Calculated properties

Within DFT (PBEsol), LiInSe₂ (lithium indium diselenide) in #156 is found to have a bulk modulus of 31 GPa.

C₃GeSi₄ in #25 (at 2 GPa) was studied in GFN1-xTB (tight binding), where its volume equals 14 Å³/atom.

Within DFT (PBEsol), ordered Cd₀.₅Zn₀.₅S₀.₅Se₀.₅ in #156 (+3.6% uniaxial strain along [0001], other dimensions held) is found to have a lowest optical phonon at the zone centre (negative if imaginary) of 50.59 cm⁻¹.

antifluorite Li2Se in Fm-3m (+1.5% biaxial strain in the (110) plane, other dimensions held) was studied in HSE06 hybrid DFT, where its calculated smallest direct gap equals 4.124 eV.

CuIrNi in #156 was studied in MACE-MPA-0 (machine-learned potential), where its lowest optical phonon at the zone centre (negative if imaginary) equals 96.15 cm⁻¹.

Within PET-OMAD-S (machine-learned potential), ordered Ge₀.₅Si₄.₅C in #8 is found to have a bulk modulus of 107 GPa.

Within DFT (PBEsol), TlBiSe₂ (thallium bismuth selenide) in #166 (+1% biaxial strain in the (0001) plane) is found to have an energy relative to the unstrained cell of 1.089 meV/atom and a mean in-plane stress, positive in tension of 0.646 GPa.

Co₂In₅Zr₄ in #10 (+3% biaxial strain in the (001) plane, other dimensions held) was studied in DFT (PBEsol), where its mean distance to the nearest neighbour equals 2.716 Å, its shortest distance from In to its first shell of neighbours equals 2.804 Å and its longest distance from In to its first shell of neighbours equals 3.352 Å.

BaHf₃O₉Sr₂ in #164 was studied in r2SCAN meta-GGA, where its mean electron effective mass equals 0.48 m_e.

L12 CoPd₃ (on the lattice of Pd3Ir) was studied in DFT (PBEsol), where its spin polarisation near the Fermi level equals -68.28 % and its largest spin moment on one atom equals 2.076 μB. In the lab, unstrained CoPd3 (phase not stated) shows an ordered moment of 2 μB (for Co, neutron diffraction).

BaSrZr2O6 in P4/mmm was studied in DFT (PBEsol), where its bulk modulus equals 164 GPa.

Within PBEsol+D3(BJ), Si2N2O in Cmc21 is found to have a volume of 12 Å³/atom. In experiments on it, the volume is 11.76 Å³/atom (diffraction).

CuNi in #123 was studied in PET-OMat-S (machine-learned potential), where its formation energy equals 0.0 eV/atom.

GeO₆Si₂ in #5 (+2.4% uniaxial strain along [100]) was studied in DFT (PBEsol), where its lattice constant a equals 8.867 Å, its lattice constant b equals 4.900 Å, its lattice constant c equals 5.476 Å, its density equals 3.138 g/cm³, its mean distance to the nearest neighbour equals 1.639 Å and its shortest distance from O to its first shell of neighbours equals 1.623 Å.

Within DFT (PBE), KScPb2O6 in Amm2 (at 10 GPa) is found to have a density of states within about 0.2 eV of the Fermi level of 0.027 states/eV per atom.

Within LAK, Ta3VC4 in C2/m (C2/m order) is found to have a density of states within about 0.4 eV of the Fermi level of 0.372 states/eV per atom.

scheelite-type silver pertechnetate was studied in DFT (PBEsol), where its calculated smallest direct gap equals 1.643 eV.

Within DFT (PBE), ordered InP₀.₂₅As₀.₂₅Sb₀.₅ in #156 (-2.25% biaxial strain in the (0001) plane) is found to have a volume of 31 Å³/atom.

Within r²SCAN+rVV10, RuCo2Ni in Pmm2 is found to have a density of states within about 0.2 eV of the Fermi level of 0.988 states/eV per atom, a mean Fermi velocity of 2.772 10⁵ m/s, a spin polarisation near the Fermi level of -26.95 % and a largest spin moment on one atom of 1.989 μB.

Within Buckingham (force field), anatase (titanium dioxide) (at 4.5 GPa) is found to have a volume of 11 Å³/atom. When TiO2 (I41/amd) at ambient pressure is measured, the volume is 11.36 Å³/atom (diffraction).

Within PET-OMat-S (machine-learned potential), ZrWMoC2 in R3m is found to have a volume of 13 Å³/atom.

ordered Cd₀.₅Hg₀.₂₅Zn₀.₂₅S in #156 (P3m1 order with 40% unlike pairs) was studied in DFT (PBEsol), where its calculated band gap equals 0.5 eV.

ordered Sn₀.₁Si₀.₄Ge₀.₅ in #119 (+0.5% uniaxial strain along [110]) was studied in PET-MAD-S 1.6 (machine-learned potential), where its energy relative to the unstrained cell equals 0.159 meV/atom and its uniaxial stress, positive in tension equals 0.429 GPa.

Al2Cu in P-3m1 (+2.4% biaxial strain in the (0001) plane) was studied in r²SCAN+rVV10 (remark: doubtful), where its mean Fermi velocity equals 10.23 10⁵ m/s.